Computed values

| Crystal | Space group | Case | Theory | Computed Eg [eV] | measured |
|---|---|---|---|---|---|
| hexagonal GaP | - | - | HSE06@PBE | 2.0 | GaP (P63mc): band gap 2.19 eV (nanostructure, film, 10 K, photoluminescence excitation) |
| Ni2PtFe | Pmmm | (110) slab, 8.3-Å-thick slab | vdW-DF-cx | 0.0 | - |
| AlGa2YN4 | Pm | - | HSE06@PBE | 2.9 | - |
| SiO2 | P21 | - | PBEsol | 5.4 | SiO2 (amorphous, fused silica): band gap 9.0 eV (298 K) |